First-principles data

According to DFT (LDA), Y2H2ClI3 [P3m1, trigonal] has a volume per atom of 23.1 Å³ per atom.
At the DFT-PBEsol level, CsRbCd2SbBi [Pmm2, orthorhombic] (superlattice, 1/1 stacking) shows a volume per atom of 35.4 Å³ per atom.
According to PET-OMat-S (machine-learned potential), Mg2Pd3Au3 [P2_1/m, monoclinic] (superlattice, 2/2 stacking) has a volume per atom of 16.7 Å³ per atom.
According to DFT-r2SCAN, HfWSi [Pnma, orthorhombic] has a volume per atom of 16.4 Å³ per atom.
According to DFT-HSE06, HfZrNi2Au2Si4 [P-4m2, tetragonal] (superlattice, 1/1 stacking) has a volume per atom of 15.1 Å³ per atom.
At the DFT (LDA) level, ZrSe2 [R-3m] shows a volume per atom of 24.2 Å³ per atom.
According to Stillinger-Weber (force field), Cd2SeS [P3m1, trigonal] (superlattice, 1/1 stacking) has a volume per atom of 26.2 Å³ per atom.
According to MACE-MPA-0 (machine-learned potential), TaCo4Cu [F-43m] has a volume per atom of 12.1 Å³ per atom.
According to DFT-PBEsol, Nb3TaTiMo2 [R-3m, rhombohedral] (superlattice, 2/2 stacking) has a volume per atom of 16.6 Å³ per atom.
At the DFT-PBEsol level, NbNiPd [Pmmn] (2 + 2 superlattice) shows a volume per atom of 14.0 Å³ per atom.
At the DFT-PBEsol level, RhAuCd2In2 [P4/mmm, tetragonal] (superlattice, 4/4 stacking) shows a volume per atom of 21.7 Å³ per atom.
According to DFT-PBEsol, Zn2SnPbPBi2Sb [P1, triclinic] (superlattice, 2/2 stacking) has a volume per atom of 30.5 Å³ per atom.
According to HSEsol, Hf2Zn [I4/mmm, tetragonal] has a volume per atom of 19.4 Å³ per atom.
At the DFT-PBEsol level, AgGa3P2Se2 [P-4m2] shows a volume per atom of 22.1 Å³ per atom.
According to PET-MAD-S 1.6 (machine-learned potential), AlGaSe3 [Pmm2, orthorhombic] (superlattice, 2/2 stacking) has a volume per atom of 25.3 Å³ per atom.
At the DFT-r2SCAN level, Mg3ZnSe2S2 [Pm, monoclinic] (superlattice, 2/2 stacking) shows a volume per atom of 23.5 Å³ per atom.
According to DFT-r2SCAN, Nb6TeS [F4_132, cubic] (superlattice, 2/2 stacking) has a volume per atom of 17.2 Å³ per atom.
At the DFT-HSE06 level, Ca2ZnCdP2 [P2/m, monoclinic] (superlattice, 2/2 stacking) shows a volume per atom of 23.0 Å³ per atom.
According to EAM (force field), MoPd2 [I4/mmm, tetragonal] has a volume per atom of 15.8 Å³ per atom.
According to DFT-r2SCAN, Au3PdIn [P3m1] has a volume per atom of 19.8 Å³ per atom.
According to PET-MAD-S 1.6 (machine-learned potential), Na2Sr2ZnHgBi2 [P-4m2, tetragonal] (superlattice, 2/2 stacking) has a volume per atom of 30.6 Å³ per atom.
At the DFT-PBEsol level, Al2Ga2N2PAs [Amm2] (1 + 1 superlattice) shows a volume per atom of 15.5 Å³ per atom.
According to SevenNet-l3i5 (machine-learned potential), Rh2CoPt3 [Cmmm, orthorhombic] has a volume per atom of 14.5 Å³ per atom.
According to DFT-PBEsol, Ti2SiGe [P2_1/c, monoclinic] (superlattice, 2/2 stacking) has a volume per atom of 15.1 Å³ per atom.
According to DFT-PBEsol, Zr2CdC [Cmcm, orthorhombic] has a volume per atom of 17.2 Å³ per atom.
At the DFT-PBEsol level, SrNi2Ge [Pmmn, orthorhombic] shows a volume per atom of 18.7 Å³ per atom.
At the PET-OMAD-S (machine-learned potential) level, Ta2Zr2In2AlGa [P4mm, tetragonal] (superlattice, 3/3 stacking) shows a volume per atom of 18.6 Å³ per atom.
At the r2SCAN+D3(BJ)-ATM level, Ba2Sr2Hg3Ga [Pm, monoclinic] (superlattice, 2/2 stacking) shows a volume per atom of 33.8 Å³ per atom.
At the DFT-PBEsol level, VFe2Pt2 [C2/m, monoclinic] (remark: doubtful) shows a volume per atom of 13.1 Å³ per atom.
At the r2SCAN+rVV10 level, Sr6SnSiO2 [P4/mmm, tetragonal] (superlattice, 1/1 stacking) shows a volume per atom of 26.0 Å³ per atom.
According to GFN1-xTB (tight binding), zinc-blende BP [F-43m] has a volume per atom of 12.0 Å³ per atom. In the lab, it shows a volume of 11.77 Å³/atom (diffraction).
At the PET-MAD-S 1.6 (machine-learned potential) level, GeScBiS2Te2 [Imm2, orthorhombic] (superlattice, 3/3 stacking) shows a volume per atom of 27.9 Å³ per atom.